First-principles data

Q: What does r2SCAN give for Cd4ZnSe5 in I-4m2?
A: The cell volume per atom is 27.5 Å³/atom.

Task: estimate the SevenNet-0 (machine-learned potential) result for ScNi4Cu in F-43m.
Answer: cell volume per atom 12.7 Å³/atom

Q: What does r2SCAN give for Cu2FeSiS4 in #121 (remark: not the ground state)?
A: The cell volume per atom is 17.8 Å³/atom.

Q: What does r2SCAN give for LiBS2 in I-42d?
A: The cell volume per atom is 14.8 Å³/atom.

Q: What does HSE06 give for TiNbAu in #129 (at 8 GPa)?
A: The cell volume per atom is 16.4 Å³/atom.

Q: What does r²SCAN+D3(BJ)-ATM+SOC give for Cu2CaGeTe4 in #121?
A: The cell volume per atom is 29.9 Å³/atom.

Task: estimate the r²SCAN+SOC result for AgRhCuSi in #216.
Answer: cell volume per atom 13.5 Å³/atom

Task: estimate the HSE06 result for T′-phase La2CuO4 (-1.5% biaxial strain in the (100) plane).
Answer: cell volume per atom 14.1 Å³/atom
As measured, unstrained La2CuO4 (Cmce) has a volume of 13.58 Å³/atom (diffraction).

Task: estimate the PBEsol+U result for AlNbO4 in F-43m.
Answer: cell volume per atom 23.7 Å³/atom

Q: What does PBEsol give for Mg2Cd3HgS6 in #156?
A: The cell volume per atom is 24.1 Å³/atom.

Q: What does r2SCAN give for MnAlF5 in Immm (+0.8% biaxial strain in the (100) plane)?
A: The cell volume per atom is 12.3 Å³/atom.
When unstrained MnAlF5 (Cmcm) is measured, the volume is 12.03 Å³/atom (diffraction).

Task: estimate the optB88-vdW result for Ag2TeBr6 in #148.
Answer: cell volume per atom 29.6 Å³/atom

Q: What does LDA give for SrCl2 in #164?
A: The cell volume per atom is 28.9 Å³/atom.
In the lab, SrCl2 (Fm-3m) shows a volume of 28.30 Å³/atom (diffraction).

Q: What does PET-MAD-S 1.6 (machine-learned potential) give for Li2CdSnSeSTe2 in #8?
A: The cell volume per atom is 28.4 Å³/atom.

Task: estimate the PBEsol result for SrWO4 in #166.
Answer: cell volume per atom 12.0 Å³/atom

Task: estimate the HSE06 result for Zr3SiO in #63.
Answer: cell volume per atom 16.3 Å³/atom

Q: What does HSE06 give for Mn2CdSi in #123 (remark: doubtful)?
A: The cell volume per atom is 17.0 Å³/atom.

Q: What does r²SCAN+SOC give for Fr2CsRbPt2H4 in #38?
A: The cell volume per atom is 26.4 Å³/atom.

Q: What does r2SCAN give for Au2In2SnSb in #115?
A: The cell volume per atom is 24.9 Å³/atom.

Task: estimate the PBEsol result for BaPtAs2 in P2/m.
Answer: cell volume per atom 24.5 Å³/atom

Q: What does MACE-MPA-0 (machine-learned potential) give for Mg2Y2Cu2AsP3 in Cm?
A: The cell volume per atom is 19.5 Å³/atom.

Q: What does PBEsol give for Rb2AgIrCl6 in #87?
A: The cell volume per atom is 24.6 Å³/atom.

Q: What does r2SCAN give for YZrPb in #129?
A: The cell volume per atom is 26.9 Å³/atom.

Q: What does HSE06 give for ScCo4Au in #216?
A: The cell volume per atom is 14.2 Å³/atom.